We ran r2SCAN on molybdenum monocarbide (Cmcm) and found that its DOS near EF (about ±0.2 eV) is 0.474 states/eV per atom and its mean Fermi velocity ⟨vF⟩ is 6.186 10⁵ m/s.

We ran PBE on B2 TiRu and found that its mean atomic volume is 14.6 A^3/atom. As measured, it has a volume of 14.47 Å³/atom (diffraction).

When magnesium sulfide (P6₃mc) (under biaxial strain of -0.75% in the (11-20) plane) is calculated with PBEsol, the static dielectric constant κ is 6.7. Experiment gives unstrained MgS (rock salt, Fm-3m) a static permittivity of 11.

When CoPtSi₂ (Pmn2₁) is calculated with PW91, the DOS near EF (about ±0.2 eV) is 0.216 states/eV per atom.

When orthorhombic barium metaplumbate ([100] axis strained uniaxially by -1%) is calculated with LDA, the calculated minimum direct band gap is 0.393 eV.

When alpha-cristobalite-like CO2 (P41212) (-2.4% biaxial strain in the (001) plane) is calculated with r2SCAN, the mean atomic volume is 7.3 A^3/atom. In experiments on unstrained CO2 (Pa-3), the volume is 14.82 Å³/atom (150 K, diffraction).

We ran MACE-MPA-0 (machine-learned potential) on TaNb₂P₃ (Fdd2) and found that its formation energy from the elements is -0.94 eV per atom.

When B₆N₅Sb (Amm2) is calculated with PBE+D3(BJ), the mass density is 3.412 g/cm3, the average nearest-neighbor distance is 1.509 Å, the lattice parameter a is 6.469 Å, the unit cell dimension b is 2.641 Å, the lattice constant c is 14.62 Å and the Sb-site bond length averaged over the 3 nearest neighbours is 1.976 Å.

When ordered Zr₀.₅Ti₀.₅N (P-6m2) is calculated with PBEsol, the DOS near EF (about ±0.2 eV) is 0.669 states/eV per atom, the mean Fermi velocity ⟨vF⟩ is 2.617 10⁵ m/s, the spin polarization near the Fermi level is 15.43 % and the largest on-site spin moment is 0.320 μ_B.

When Ti₄CrFe₂Cu (R3m) is calculated with SevenNet-0 (machine-learned potential), the formation energy from the elements is -0.29 eV per atom.

We ran SevenNet-l3i5 (machine-learned potential) on InNaO (P4/mmm) and found that its incompressibility is 37 GPa.

When WMoSSe₃ (P3m1) ([11-20] axis strained uniaxially by +1.6%) is calculated with PBE+D3(BJ), the average strain perpendicular to the loading direction is -0.288 %.